First-principles data

According to DFT (PBEsol), ordered GaP<sub>0.8</sub>As<sub>0.2</sub> (#44) (remark: without LO-TO splitting) has a top zone-centre optical mode of 379 1/cm. As measured, SiC (8H, P63mc) at ambient pressure has a band gap of 2.86 eV (indirect, exciton gap). At the MGGAC level, 8H-SiC (2.5 GPa) shows a computed E<sub>g</sub> of 2.52 eV. According to hybrid DFT (HSE06), Pt<sub>3</sub>IrSi<sub>2</sub> (platinum iridium silicide) (#115) has a θ<sub>D</sub> from the mean sound velocity of 345.3 K. At the DFT (PBEsol) level, Al<sub>2</sub>InNP<sub>2</sub> (#156) shows a polycrystalline shear modulus in the Voigt-Reuss-Hill approximation of 44.68 GPa, a Young's modulus (Voigt–Reuss–Hill average) of 116.0 GPa, a c<sub>11</sub> of 164.7 GPa, a c<sub>12</sub> of 63.52 GPa, a c<sub>13</sub> of 54.12 GPa and a c<sub>33</sub> of 192.2 GPa. According to DFT (PBEsol), HfGeSe<sub>4</sub> (#88) (+2.4% strain along [100], no Poisson relaxation) (remark: without LO-TO splitting) has a top zone-centre optical mode of 235 1/cm. At the SevenNet-0 (machine-learned potential) level, Pt7Ni2 (P-31m) (+2.4% biaxial strain in the (11-20) plane) shows a lowest Γ-point phonon frequency excluding acoustic modes (imaginary reported as negative) of 37.00 1/cm. Experiment gives V2MoO8 (Cmm2) a volume of 13.18 Å³/atom (diffraction). At the MACE-MPA-0 (machine-learned potential) level, V<sub>2</sub>MoO<sub>8</sub> (vanadium molybdenum oxide) (#35) shows a volume of 14.1 A^3/atom. At the r2SCAN+D4 level, Ca₂OBrI (#12) shows a computed minimum direct band gap of 4.493 eV. At the SG4 level, BeZnCdS2Se (P21) shows a harmonic mean of the directional hole effective masses of 0.381 m₀. According to DFT (PBEsol), TaAlSi (tantalum aluminum silicide) (#43) has an isotropic aggregate V<sub>P</sub> of 5.957 km/s, an aggregate shear-wave velocity V<sub>S</sub> of 3.438 km/s and a θ<sub>D</sub> from the mean sound velocity of 458.5 K. At the DFT (PBEsol) level, CdMg3S3Se (R3m) shows a volume of 23.9 A^3/atom. According to hybrid DFT (HSE06), MoCo2B2 (I4/mmm) has a density of electronic states g(E) within roughly 0.2 eV on either side of the Fermi level of 0.392 states/eV per atom. At the DFT (LDA) level, AgAl3As2Se2 (P-4m2) shows a lowest Γ-point phonon frequency excluding acoustic modes (imaginary reported as negative) of 37.15 1/cm. According to hybrid DFT (HSE06), FrFeF<sub>6</sub> (francium iron fluoride) (#166) (in the unit cell of FrRuF<sub>6</sub>) has a lowest Γ-point phonon frequency excluding acoustic modes (imaginary reported as negative) of 20.97 1/cm. According to Stillinger-Weber (force field), ordered Cd<sub>0.5</sub>Zn<sub>0.5</sub>Se<sub>0.5</sub>Te<sub>0.5</sub> (#25) ((001) plane strained biaxially by +3%, remaining dimensions unchanged) has a strain energy of 17.98 meV/atom and an average in-plane normal stress (+ tensile, − compressive) of 3.292 GPa. At the hybrid DFT (HSE06) level, Sm<sub>2</sub>ZnGa intermetallic (#123) shows a computed E<sub>g</sub> of 0.00 eV. At the HISS level, LaPd2Al (R-3m) shows a θ<sub>D</sub> from the mean sound velocity of 246.8 K. According to Stillinger-Weber (force field), Zn<sub>6</sub>S<sub>3</sub>Se<sub>2</sub>Te (#115) has a lowest Γ-point phonon frequency excluding acoustic modes (imaginary reported as negative) of 55.40 1/cm. As measured, Al0.5In0.5N (alloy, wurtzite, P63mc) has an optical gap of 2.56 eV (film, sputtered on sapphire, degenerate n-type 10^20-10^21 cm-3, Burstein-Moss shifted). At the TASK level, InAlN2 (P3m1) (at 5 GPa) shows a computed minimum direct band gap of 1.988 eV. At the N12 level, CaYC<sub>4</sub> (calcium yttrium carbide) (#65) (ε_[001] = +3%, uniaxial) shows a volume of 14.3 A^3/atom. According to hybrid DFT (HSE06), Pd<sub>2</sub>In intermetallic (#160) has a density of electronic states g(E) within roughly 0.2 eV on either side of the Fermi level of 0.360 states/eV per atom, a polycrystalline shear modulus in the Voigt-Reuss-Hill approximation of 25.45 GPa, a Young's modulus (Voigt–Reuss–Hill average) of 71.00 GPa, a c<sub>11</sub> of 116.0 GPa, a c<sub>12</sub> of 95.20 GPa and a c<sub>13</sub> of 103.8 GPa. According to DFT (PBEsol), Sb<sub>4</sub>O<sub>7</sub> (#2) has an aggregate shear-wave velocity V<sub>S</sub> of 2.486 km/s and a θ<sub>D</sub> from the mean sound velocity of 334.6 K. According to r2SCAN+D3(BJ), TaHfMoS<sub>6</sub> (tantalum hafnium molybdenum sulfide) (#156) has a density of electronic states g(E) within roughly 0.2 eV on either side of the Fermi level of 0.334 states/eV per atom, a polycrystalline shear modulus in the Voigt-Reuss-Hill approximation of 30.34 GPa, a Young's modulus (Voigt–Reuss–Hill average) of 76.26 GPa, a c<sub>11</sub> of 193.7 GPa, a c<sub>12</sub> of 67.08 GPa and a c<sub>13</sub> of 8.25 GPa. According to hybrid DFT (HSE06), Na<sub>2</sub>CsNbO<sub>4</sub> (sodium cesium niobium oxide) (#121) (-2% (001) biaxial strain) has a computed minimum direct band gap of 5.437 eV, a strain energy of 3.828 meV/atom and an average in-plane normal stress (+ tensile, − compressive) of -1.699 GPa. According to hybrid DFT (HSE06), ordered AlP<sub>0.6</sub>As<sub>0.4</sub> (#44) has a computed minimum direct band gap of 2.178 eV. At the r2SCAN+D3(BJ)-ATM level, ordered Mg<sub>0.5</sub>Cd<sub>0.25</sub>Zn<sub>0.25</sub>O (#8) shows a formation energy per atom of -2.12 eV per atom. According to DFT (r2SCAN), Au<sub>2</sub>In<sub>3</sub>Ag intermetallic (#115) has a room-temperature resistivity of 10.9 μΩ cm. At the hybrid DFT (HSE06) level, ordered CdSe<sub>0.25</sub>Te<sub>0.75</sub> (#25) shows a computed E<sub>g</sub> of 1.35 eV. At the MACE-MPA-0 (machine-learned potential) level, MgSnO3 (P21/m) shows a formation energy per atom of -2.21 eV per atom. According to DFT (PBEsol), ScRuRhGa (F-43m) has a computed E<sub>g</sub> of 0.00 eV. Experiment gives unstrained W0.5Mo0.5S2 (alloy, 2H, P63/mmc) a smallest direct gap of 1.94 eV (80 K, reflectance spectroscopy). According to vdW-DF3-opt2, ordered W<sub>0.5</sub>Mo<sub>0.5</sub>S<sub>2</sub> (#187) ((0001) plane strained biaxially by +4.5%, remaining dimensions unchanged) has a computed minimum direct band gap of 1.092 eV. According to DFT (LDA), B<sub>3</sub>N<sub>2</sub>Sb (#156) has a density of electronic states g(E) within roughly 0.2 eV on either side of the Fermi level of 0.159 states/eV per atom.